Computed values

Q: What does LDA give for Hf<sub>5</sub>SnSe<sub>12</sub> (F222) (remark: doubtful: it includes the strain energy of another functional's geometry)?
A: The E<sub>mix</sub> (ref. SnSe<sub>2</sub> and HfSe<sub>2</sub>, both Fdd2) is 25.41 meV atom⁻¹.

Q: What does PBEsol give for RhPdAs (F-43m)?
A: The mean atomic volume is 15.7 Å³/atom.

Q: What does r2SCAN give for Pb3Sn3S2Se4 (P-3m1)?
A: The heat of formation is -0.55 eV/atom.

Task: estimate the MACE-MPA-0 (machine-learned potential) result for RhPtAl<sub>2</sub> (Cmmm) (using the RhNiAl<sub>2</sub> cell parameters) (remark: without LO-TO splitting).
Answer: ω<sub>max</sub>(Γ) 371 cm⁻¹

Q: What does PBEsol give for zinc-blende GaSb (F-43m) (+2.4% biaxial strain in the (111) plane)?
A: The strain energy E<sub>s</sub> is 9.821 meV atom⁻¹ and the direction-averaged in-plane stress σ<sub>ip</sub> (positive for tension) is 2.531 GPa.

Q: What does r2SCAN+D3(BJ)-ATM give for ScAuF<sub>4</sub> (P4/mmm)?
A: The lowest zone-center optical phonon frequency (negative if imaginary) is 38.01 cm⁻¹, the average high-frequency dielectric constant is 3.359 and the zero-frequency electronic refractive index (directional average) is 1.833.

Task: estimate the vdW-DF result for LaPt<sub>2</sub>Al<sub>2</sub>B (P4/mmm).
Answer: D(E) averaged from about 0.2 eV below to about 0.2 eV above E<sub>F</sub> 0.623 states/eV per atom

Q: What does PET-MAD-S 1.6 (machine-learned potential) give for Cd<sub>2</sub>Zr<sub>3</sub>O<sub>8</sub> (C2/m) ([001] axis strained uniaxially by -2.4%)?
A: The strain energy E<sub>s</sub> is 4.262 meV atom⁻¹ and the σ (uniaxial, tension positive) is -3.663 GPa.

Q: What does r2SCAN give for Sc<sub>4</sub>GeSe<sub>2</sub>P (P2/m)?
A: The heat of formation is -1.66 eV/atom.

Q: What does r2SCAN give for Cu3In (Pm-3m) (on the lattice of Ag3In)?
A: The D(E) averaged from about 0.2 eV below to about 0.2 eV above E<sub>F</sub> is 0.348 states/eV per atom, the average electron speed at the Fermi level is 10.67 10⁵ m/s, the direction-averaged Drude plasma frequency is 8.043 eV and the orientationally averaged ρλ figure of merit is 8.898 10⁻¹⁶ Ω m².

Task: estimate the MACE-MPA-0 (machine-learned potential) result for Ag<sub>2</sub>ZnCd (I-4m2).
Answer: second-order elastic constant C<sub>44</sub> 28.16 GPa and ν<sub>VRH</sub> 0.399

Q: What does DD-RSH-CAM give for ScCu<sub>2</sub>GaO<sub>4</sub> (P-3m1)?
A: The theoretical minimum direct energy gap is 4.844 eV.

Task: estimate the r2SCAN result for CaZnGa (P6<sub>3</sub>/mmc) (0.5 GPa).
Answer: lowest zone-center optical phonon frequency (negative if imaginary) 48.14 cm⁻¹

Q: What does r2SCAN+D3(BJ) give for Ca<sub>2</sub>Hf<sub>3</sub>O<sub>8</sub> (C2/m) (+2.25% [100]/[010] shear strain)?
A: The theoretical minimum direct energy gap is 4.883 eV.

Q: What does PBEsol give for HfAsSb (P4/nmm)?
A: The second-order elastic constant C<sub>33</sub> is 186.6 GPa, the second-order elastic constant C<sub>44</sub> is 19.54 GPa, the ν<sub>VRH</sub> is 0.339, the speed of sound (longitudinal, polycrystalline) is 3.986 km/s, the aggregate shear-wave velocity V<sub>S</sub> is 1.965 km/s and the θ<sub>D</sub> from elastic constants is 236.4 K.

Q: What does r2SCAN give for Ba<sub>8</sub>Ni<sub>3</sub>Pt (R-3m)?
A: The heat of formation is -0.11 eV/atom.

Q: What does PBEsol give for InGa2P2As (Cm)?
A: The speed of sound (longitudinal, polycrystalline) is 5.181 km/s, the aggregate shear-wave velocity V<sub>S</sub> is 2.950 km/s and the θ<sub>D</sub> from elastic constants is 345.3 K.

Q: What does PBEsol give for Li<sub>2</sub>CaMgBr<sub>4</sub>Cl<sub>2</sub> (P1) (+2% strain along [010], no Poisson relaxation)?
A: The strain energy E<sub>s</sub> is 1.346 meV atom⁻¹ and the σ (uniaxial, tension positive) is 0.885 GPa.

Task: estimate the PBEsol result for RbPt<sub>2</sub>Se<sub>3</sub> (R-3m) (remark: without LO-TO splitting).
Answer: ω<sub>max</sub>(Γ) 230 cm⁻¹

Q: What does GFN1-xTB (tight binding) give for Cu<sub>2</sub>ZnI<sub>4</sub> (I-42m)?
A: The theoretical bandgap is 2.88 eV.
Experiment gives Cu2ZnI4 (I-42m) a band gap of 3.1 eV (film, optical absorption).

Task: estimate the r2SCAN result for CoMoN2 (P63/mmc) (on the lattice of CdMoN2).
Answer: magnetization M 0.73 Bohr magnetons per atom

Task: estimate the RPA@r2SCAN result for VP (P-6m2).
Answer: heat of formation -0.82 eV/atom
In experiments on VP (P63/mmc), the formation enthalpy is -255.2 kJ/mol, or -1.322 eV/atom (298 K).

Q: What does LDA give for Sc<sub>2</sub>RhNi (P4/mmm)?
A: The D(E) averaged from about 0.2 eV below to about 0.2 eV above E<sub>F</sub> is 0.505 states/eV per atom and the average electron speed at the Fermi level is 4.914 10⁵ m/s.

Q: What does LDA give for TiNbCN (Pmma) (remark: doubtful: it includes the strain energy of another functional's geometry)?
A: The heat of formation is -1.38 eV/atom.

Q: What does r2SCAN give for Rb<sub>2</sub>NaTcO<sub>4</sub> (I-4) (remark: without LO-TO splitting)?
A: The ω<sub>max</sub>(Γ) is 805 cm⁻¹.

Q: What does PBEsol give for LaCrSi<sub>2</sub> (Cmcm) (remark: not the ground state)?
A: The mean atomic volume is 18.3 Å³/atom.

Q: What does HISS give for Hf<sub>3</sub>C<sub>2</sub>N (I4/mmm)?
A: The D(E) averaged from about 0.2 eV below to about 0.2 eV above E<sub>F</sub> is 0.147 states/eV per atom.

Task: estimate the HSE06+D3(BJ) result for PN<sub>2</sub>F<sub>5</sub> (P1) (1.5 GPa) (remark: without LO-TO splitting).
Answer: ω<sub>max</sub>(Γ) 2480 cm⁻¹

Task: estimate the CAM-B3LYP result for CaTlSbBr<sub>2</sub>Cl<sub>4</sub> (C2).
Answer: theoretical bandgap 6.27 eV

Q: What does revTPSS give for Ta2SiC (P63/mmc)?
A: The D(E) averaged from about 0.2 eV below to about 0.2 eV above E<sub>F</sub> is 0.324 states/eV per atom.

Q: What does PBEsol give for RaP2O6 (P-31m)?
A: The lowest zone-center optical phonon frequency (negative if imaginary) is 89.54 cm⁻¹, the average high-frequency dielectric constant is 3.335, the zero-frequency electronic refractive index (directional average) is 1.826 and the optical birefringence (extraordinary minus ordinary) is 0.007.

Task: estimate the SevenNet-l3i5 (machine-learned potential) result for YSc<sub>2</sub>GaN (P4/mmm).
Answer: bulk modulus K 99 GPa